Calculated properties

zinc blende CdSe in No. 216
functional: GGA-PBEsol
remark: without LO-TO splitting
top optical phonon: 167 cm⁻¹
experimental value: zone-centre TO phonon = 169 cm⁻¹ (zincblende, 300 K)

AgCu4In in P-6m2
functional: MACE-MPA-0 (machine-learned potential)
remark: without LO-TO splitting
top optical phonon: 203 cm⁻¹

KAgZrS$_3$ in No. 63
functional: PET-OMAD-S+D3(BJ) (machine-learned potential)
remark: without LO-TO splitting
top optical phonon: 330 cm⁻¹

GaAl$_2$As$_3$ in No. 156, at the lattice parameters of GaAl$_2$P$_3$
functional: GGA-PBEsol
remark: without LO-TO splitting
top optical phonon: 420 cm⁻¹

zinc-blende CdTe in F-43m, -4.5% uniaxial strain along [111], other dimensions held
functional: DFT-LDA
remark: without LO-TO splitting
top optical phonon: 168 cm⁻¹
experimental value: unstrained CdTe (F-43m): highest zone-centre phonon = 141 cm⁻¹ (Raman scattering)

InGaSeTe in No. 160, (0001) biaxial strain, ε = -2.4%
functional: PET-OMat-S+D3(BJ) (machine-learned potential)
remark: without LO-TO splitting
top optical phonon: 255 cm⁻¹

trirutile Li$_2$TiF$_6$, (001) biaxial strain, ε = -3%
functional: PET-MAD-S 1.6 (machine-learned potential)
remark: without LO-TO splitting
top optical phonon: 706 cm⁻¹

Al$_2$AsP in No. 156
functional: PBE+D3
remark: without LO-TO splitting
top optical phonon: 416 cm⁻¹

Be$_3$CdS$_3$Se in No. 160
functional: r²SCAN
remark: without LO-TO splitting
top optical phonon: 623 cm⁻¹

CdZn$_3$S$_3$Se in No. 156
functional: Stillinger-Weber (force field)
remark: without LO-TO splitting
top optical phonon: 453 cm⁻¹

NbTi3Si3Ge in Pm
functional: GGA-PBEsol
remark: without LO-TO splitting
top optical phonon: 398 cm⁻¹

SnGeO4 in Cmmm, +2% biaxial strain in the (001) plane
functional: rigid-ion Morse (force field)
remark: without LO-TO splitting
top optical phonon: 872 cm⁻¹

TiSi in Cmmm, +1.6% uniaxial strain along [001], other dimensions held
functional: DFT-LDA
remark: without LO-TO splitting
top optical phonon: 352 cm⁻¹

CdZn3Se3Te in Pmm2
functional: Stillinger-Weber (force field)
remark: without LO-TO splitting
top optical phonon: 319 cm⁻¹

cubic perovskite SrTiO$_3$
functional: DFT-LDA
remark: without LO-TO splitting
top optical phonon: 559 cm⁻¹
experimental value: highest zone-centre phonon = 546.1 cm⁻¹ (cubic perovskite, single crystal, 300 K, FTIR reflectivity)

Pd$_4$InGe in No. 187
functional: PET-MAD-S 1.6 (machine-learned potential)
remark: without LO-TO splitting
top optical phonon: 231 cm⁻¹